First-principles data

With ωB97X-D3(BJ), we obtain for the protolytic cleavage of a ligand from TiF4 by CH3CH(CH3)OH yielding Ti(CH3CH(CH3)O)F3 and HF in the gas phase a reaction entropy at 298 K and 1 bar of -11.9 J/(mol K) and a zero-point contribution to the reaction enthalpy of -7.1 kJ/mol.
With transition-state theory on ωB97M(2)//PBE0-D3(BJ) with Lindemann falloff, we obtain for the gas-phase reaction Mo(CH2CHCH2)4 → Mo(CH2CHCH2)2(CH2CHCH) + CH3CHCH2 (remark: the same calculation in ωB97M-V missed its lab check on main-group rates) a log10 of the rate constant in s⁻¹ (300 °C, in 100 Pa of N2) of -7.7.
Calculations on AlH3(N(CH3)3)* decomposition to AlH3* and N(CH3)3* over Ir(111) with r2SCAN+rVV10//rev-vdW-DF2 (remark: this method puts whole depositions too far uphill; a bond is so stretched that an adsorbate may be little more than its pieces) yield a reaction energy (each species adsorbed separately) of 0.28 eV.
Calculations on the second transition state in the aqueous cleavage of the Si-O bond of Si(OH)2-O in the ring Si(OH)2O(SiH2O)3 (a cluster model of SiO2) by acid hydrolysis with H3O⁺ (3 further explicit waters, etchant at 1 mol/L, associative path; at this point: H transfer) with B3LYP-D4/C-PCM yield a Si-O distance (bond to the leaving group) of 1.842 Å and a magnitude of the imaginary frequency of 360 cm-1.
With r2SCAN molecular dynamics, we obtain for the recoil ejection of OH from the surface of hydroxylated α-Al2O3(1-102), with 4.1 terminal OH and 4.1 bridging OH per nm² (kick along the outward normal to the group OH as a whole, which has 1 O-Al bond to the surface and whose O lies 0.75 Å below the highest atom, 1.22 nm² cell at 0 K, one trajectory after a recoil of 6.946 eV) a kinetic energy of the OH along the normal (at 6.26 fs) of 5.67 eV, a kinetic energy of the OH along the normal (at 13.44 fs) of 3.94 eV, a kinetic energy of the OH along the normal (at 21.89 fs) of 2.68 eV, a kinetic energy of the OH along the normal (at 30.89 fs) of 1.89 eV and a kinetic energy of the OH along the normal (at 42.89 fs) of 1.40 eV.
With ωB97M-V/C-PCM//B3LYP-D4, we obtain for F⁻-induced Si–N bond scission in Si(NH2)3-NHSi(NH2)3 (a cluster representing silicon nitride) in water (with 3 extra explicit water molecules and 1 M etchant, via an associative route) (remark: this method missed its lab check; ωB97M-V's Si-N barriers are far below those from measured etch rates) a Gibbs energy barrier at 25 °C (largest rise from the reactants or any minimum reached first) of 84.3 kJ/mol and a log10 of the Eyring rate per bond in s⁻¹ (25 °C, 1 mol/L of etchant) of -2.0.
Calculations on polar orthorhombic (Pca21) HfO2 with Y on 6.25% of the cation sites and Ta on 6.25% of the cation sites (stress-free, one quasi-random Hf28Y2Ta2O64 cell) with LDA yield a mean static permittivity (at fixed strain) of 21.7, a static permittivity along the long axis a (at fixed strain) of 19.5, a static permittivity along b (at fixed strain) of 24.2 and a static permittivity along the polar axis c (at fixed strain) of 21.4.
Calculations on the gas-phase dissociation AsBr3 → AsBr2 + Br with PBE0-D3(BJ)//ωB97X-D3(BJ) (remark: not checked against measurements) yield a bond dissociation energy at 0 K of 2.57 eV.
With HSE06, we obtain for Ni on Ga's site in wurtzite GaN (P63mc) (charge 0, spin 3/2, about C3v symmetry, nucleus: N with 4 Ga at 1.95 to 1.96 Å, 4.9 Å from the atom with the most spin, mean of 6 alike) a principal ¹⁴N hyperfine value (smallest in size) of 0.42 MHz, a principal ¹⁴N hyperfine value (middle in size) of 0.42 MHz, a principal ¹⁴N hyperfine value (largest in size) of 1.10 MHz and a core-polarization part of the isotropic ¹⁴N hyperfine coupling of -0.18 MHz.
Calculations on the hydrogen-carbon pair (H_{i}–C_{O}) in m-hafnium oxide (oxygen site having 3 hafnium neighbours, mean distance 2.08 Å, excess of spin-up over spin-down worth 1 μB at charge +2 and 0 μB at charge +1) with r2SCAN (remark: it has rearranged away from the named sites; one charge is never the lowest (negative U); the host also self-traps holes; such barriers missed their lab check, and real ones can be far lower) yield a classical capture barrier from the configuration-coordinate curves (hole capture at charge +1) of 0.11 eV and a Marcus capture barrier (hole capture at charge +1) of 0.10 eV.
Calculations on the reaction tBuCOOH → O2CtBu* + H* (by O-H scission; tBuCOOH = pivalic acid) on bare (0001) face of ruthenium (surface cell area 1.01 nm²) with rev-vdW-DF2//r2SCAN+rVV10 (remark: not checked against measurements) yield a reaction energy (from the separated reactants to the adsorbed products, with the surface annealed) of -2.06 eV.
With r2SCAN+rVV10//rev-vdW-DF2, we obtain for the reaction 6 Al(CH3CH(CH2)CH3)3(g) + Ru(chd)(CO)3(g) → RuAl6(s) + C6H6(g) + 9 CH3CH(CH3)CH3(g) + 9 CH3C(CH2)CH3(g) + 3 CO(g) + H2(g) (chd: 1,3-cyclohexadiene) (remark: this method missed its lab check, putting depositions too far uphill) an electronic reaction energy of 0.59 eV, a reaction free energy with each gas at 1 bar (200 °C) of -11.50 eV, a reaction free energy with each gas at 1 bar (300 °C) of -13.82 eV and a reaction free energy with each gas at 1 bar (400 °C) of -16.12 eV.
Calculations on gaseous CoCp(CNMe) (name: (cyclopentadienyl)(methyl isocyanide)cobalt) with r2SCAN-D4//ωB97X-D3(BJ) (remark: not checked against measurements) yield an adiabatic ionization energy of 6.39 eV, an adiabatic electron affinity of 0.71 eV and an anion vertical detachment energy of 1.08 eV.
With RPBE//rev-vdW-DF2, we obtain for the reaction SiN(CH3)2* + H* → HN(CH3)2* + Si* on Si-terminated CoSi2(111) an activation barrier from the separately adsorbed reactants of 1.39 eV.
With r2SCAN, we obtain for chlorine substituting for oxygen in monoclinic gallium oxide (3-fold O site, two of its bonds to octahedral Ga, q = +1) a distance from Cl to Ga (the nearest Ga) of 2.28 Å, a stretching force constant between Cl and Ga (the nearest Ga) of 5.3 eV/Å², a distance from Cl to Ga (the 2nd to 3rd nearest Ga) of 2.39 Å and a stretching force constant between Cl and Ga (the 2nd to 3rd nearest Ga) of 3.0 eV/Å².
Calculations on atomic nitrogen occupying a subsurface interstice of aluminum/iridium-terminated IrAl(110) (most stable subsurface site within 2.15 Å of the surface, 2.0 N per nm²) with RPBE on rescaled rev-vdW-DF2 geometries (remark: the same calculation in rev-vdW-DF2 missed its lab check on pure metals) yield an absorption energy (N taken from gaseous NH3 minus 3/2 H2, negative if exothermic) of 3.66 eV and an energy relative to N on the surface of 2.14 eV.
With LDA, we obtain for polar orthorhombic (Pca21) Hf0.5Zr0.5O2 with Sr on 9.38% of the cation sites and compensating vacancies on 4.69% of the O sites (stress-free, one quasi-random Zr15Hf14Sr3O61 cell) (remark: not checked against measurements) a lattice constant a of 5.209 Å, a lattice constant b of 5.047 Å and a lattice constant c of 5.099 Å.
With r2SCAN, we obtain for an In atom (bonded to 6 O; 3.72 Å from the defect) at an O vacancy (charge 0; the missing O was bonded to 2 In, 1 Ga and 1 Zn; nearest metals In at 1.6 Å, In at 2.0 Å, Zn at 2.5 Å, Ga at 2.8 Å and Zn at 3.6 Å) in a-InGaZnO (In:Ga:Zn = 5:1:3) (remark: not checked against measurements; a learned potential made the glass; with the core hole its sign may differ) an initial-state In 1s binding-energy shift (relative to its element's mean in the defect-free film) of -0.29 eV and an initial-state In 1s binding-energy shift (relative to the same atom without the defect) of 0.12 eV.
With rev-vdW-DF2, we obtain for the reaction CH3I* → CH3* + I* on Si-terminated NiSi2(111) (remark: not checked against measurements) a reaction energy (each species adsorbed separately) of -1.91 eV.
When Cu2HfAl (Fm-3m) is measured, a = 6.172 Å. With PBEsol, we obtain for Heusler Cu2HfAl (Fm-3m) a lattice constant a of 6.138 Å.
Calculations on wurtzite GaN co-doped with Zn (4.17% of cation sites) and Nb (2.08% of cation sites) (0 GPa, one Ga45Zn2NbN48 quasirandom supercell, lowest of the unconstrained ferroelectric switching paths found, 48 formula units) with PBEsol (remark: not checked against measurements) yield a switching barrier of 109.2 meV per formula unit.
Calculations on the reaction Si-Si + HF → Si-F + H-Si of one molecule with one Si-Si bond in Si52N56H16 supercell representing Si-rich amorphous SiN:H with 13 at% H (at one 2.6 Å bond picked for a low transition state, with the attacked Si bonded to 2 N and 2 Si, and the leaving Si to 1 N and 3 Si at angles of 109°, 112° and 126° to the bond, with the molecule beside it, before it reacts) with r2SCAN+rVV10 (remark: the glass is a bond-switching model) yield a Bader charge of the attacked Si of 1.68 e, a Bader charge of the leaving Si of 0.87 e, a Bader charge of the molecule's F of -0.82 e and a Bader charge of the transferred H of 0.72 e.
Calculations on an O atom (bonded to 2 Ga and 1 Zn; 2.80 Å from the defect) at an O vacancy (charge +2; the missing O was bonded to 1 Ga and 2 Zn; nearest metals Zn at 2.2 Å, Zn at 2.4 Å, Ga at 2.5 Å, Ga at 2.7 Å and Ga at 2.7 Å) in amorphous InGaZnO4 cooled from the melt at 270 K/ps with HSE06 on r2SCAN geometries (remark: such values missed their lab check; a learned potential made the glass; includes a lasting rearrangement of the glass) yield a quadrupole coupling C_Q of ¹⁷O of 5.56 MHz.
With rev-vdW-DF2, we obtain for As substituting for one Mo atom in the outermost plane of stepped Mo(321) a height of As above the clean surface's top atoms of 0.17 Å, a displacement of As from the lattice site of 0.21 Å, a distance from As to the nearest Mo of 2.67 Å, a Bader charge of As of -0.71 e and a largest displacement of a host atom of 0.10 Å.